Compound; Symmetry; System; observed; Method; Remark; Cell volume per atom [Å³/atom]
rhombohedral TiB2; No. 166; -; TiB2 (P6/mmm): volume = 8.55 Å³/atom (diffraction); r2SCAN; -; 9
tetragonal In3AgFe2; No. 123; -; -; optPBE-vdW; -; 18
tetragonal Cu2RbCsF6; No. 97; at a pressure of 4 GPa; -; PBE0; -; 14
A15 AlNb3; No. 223; uniaxially strained by -0.5% along [001]; -; PET-MAD-S 1.6 (machine-learned potential); -; 17
orthorhombic Pt3CuIr4; No. 42; -; -; PET-OMat-S (machine-learned potential); -; 15
orthorhombic C2H6Cl5SeTa; No. 36; at a pressure of 1 GPa; -; HSE06+D3; -; 16
cubic BaSb; No. 225; -; -; PBEsol; -; 42
Pb5S2SeTe2; I4mm; at 0.5 GPa; -; PET-MAD-S 1.6 (machine-learned potential); -; 31
monoclinic TlHCl2; No. 11; -; -; BEEF-vdW; doubtful: it relaxed to a cell whose proportions differ from the given one's by over 8%; 31
Sn2Ge3Se5; Immm; +1.5% biaxial strain in the (001) plane; -; vdW-DF2; -; 29
orthorhombic Zn2Cu4SiGeO4Te4; No. 38; -; -; PBEsol; -; 17
L21 Ni2MnSb; -; -; volume = 13.50 Å³/atom (diffraction); r2SCAN; -; 14
Pb7Se3Te4; R3m; -; -; MACE-MPA-0 (machine-learned potential); -; 33
orthorhombic HgAg2GeSe4; No. 31; -; -; PBEsol; -; 26
Fe3Pd; Immm; -; Fe3Pd (Pm-3m): volume = 13.91 Å³/atom (diffraction); revTPSS; -; 12
hexagonal In5PdY3; No. 189; uniaxially strained by -0.75% along [1-100]; -; r²SCAN+SOC; -; 24
orthorhombic B3AlSb4; No. 38; -; -; PBEsol; -; 21
tetragonal Cu3WTi4; No. 123; biaxially strained by -3% in the (100) plane; -; r2SCAN; -; 15
orthorhombic PtNiW2; No. 25; at a pressure of 2 GPa; -; SOGGA11; -; 15
tetragonal Pt6FeCr; No. 123; biaxially strained by -0.8% in the (110) plane; -; r2SCAN; -; 15
tetragonal Sc2Bi2O; No. 123; at a pressure of 8 GPa; -; r2SCAN; -; 20
CrRu2Ir6; C2/m; +0.8% biaxial strain in the (001) plane; -; MACE-MPA-0 (machine-learned potential); -; 14
In5GaSb5As; P3m1; -; -; N12; -; 33
trigonal Ga2Ni2LaMg; No. 164; biaxially strained by +1.6% in the (0001) plane; -; r2SCAN; -; 18
tetragonal Sn2Mn; No. 140; -; volume = 19.94 Å³/atom (157 K, diffraction); PBEsol; -; 19
monoclinic Zn3Cd3S2Se4; No. 6; -; -; r2SCAN; -; 25
rhombohedral Hg3Zn4Se3Te4; No. 160; biaxially strained by -1% in the (0001) plane; -; SG4; -; 28
Au2In2Sb; P-3m1; +1% biaxial strain in the (0001) plane; -; PBEsol; -; 24
hexagonal Nb2Ti; No. 194; -; -; PBEsol; -; 18
orthorhombic W3TaS4Se4; No. 44; biaxially strained by -2.4% in the (010) plane; -; r²SCAN+D3(BJ); -; 19
NaCrS2; P-3m1; -; NaCrS2 (R-3m): volume = 17.67 Å³/atom (4 K, diffraction); HSE06; -; 18
orthorhombic Hf6Sc2AsP3; No. 38; -; -; PET-OMAD-S (machine-learned potential); -; 18